Calculated properties

Formula & Space group & System & Method & Theoretical smallest direct gap [eV] & experimental value \\
\hline
Sc$_{2}$GeSiO$_{7}$ & Cm, #8 & +1.6% equibiaxial strain in (001), other strain components zero & DFT (PBEsol) & 4.455 & - \\
Cd$_{4}$TeSe$_{3}$ & P$\bar{4}$3m, #215 & in the Hg$_{4}$TeSe$_{3}$ lattice & DFT (PBEsol) & 0.366 & - \\
Pb2ZrTiO6 & Pmm2 & - & hybrid DFT (HSE06) & 3.696 & - \\
MgZn$_{7}$O$_{8}$ & P3m1, #156 & - & HSE03 & 2.462 & - \\
Al$_{3}$As$_{2}$Sb & P3m1, #156 & +1.5% strain applied along the [1$\bar{1}$00] axis & PBE0@PBE & 1.571 & - \\
SnWO5 & Cc & -2% uniaxial strain along [010] & DFT (r2SCAN) & 1.883 & - \\
In5P4As & I-4m2 & +0.75% biaxial strain in the (001) plane & DFT (r2SCAN) & 0.749 & - \\
Sr$_{2}$AlBiO$_{6}$ & Fm$\bar{3}$m, #225 & at p = 6 GPa & HSE06@PBE & 2.324 & - \\
Al$_{2}$S$_{3}$ & C2/m, #12 & - & HSE06@PBE & 2.709 & Al2S3 (P61): band gap 4.1 eV \\
In$_{7}$AlN$_{8}$ & Cm, #8 & - & DFT (r2SCAN) & 0.451 & - \\
TiO$_{2}$ & Fm$\bar{3}$m, #225 & in the HfO$_{2}$ lattice & DFT (PBE) & 1.466 & unstrained TiO2 (anatase, I41/amd): smallest direct gap 3.5 eV \\
GeSi$_{5}$N$_{8}$ & I$\bar{4}$, #82 & [110] axis strained by -3%, remaining dimensions unchanged & PBE+D3(BJ) & 3.905 & - \\
rutile SnO2 & P42/mnm & -3% uniaxial strain along [001], other dimensions held & PBE0@PBE & 3.880 & SnO2 (P42/mnm): band gap 3.7 eV (n-type) \\
SnCSi$_{2}$O$_{8}$ & C2, #5 & - & DFT (PBEsol) & 2.768 & - \\
Cs$_{6}$OBr$_{4}$ & R$\bar{3}$c, #167 & -2.25% (10$\bar{1}$0) biaxial strain & SCAN & 2.251 & - \\
InGa3N4 & P3m1 & - & HSE06@PBE & 1.796 & In0.25Ga0.75N (alloy, wurtzite, P63mc): band gap 2.71 eV (film, spectroscopic ellipsometry) \\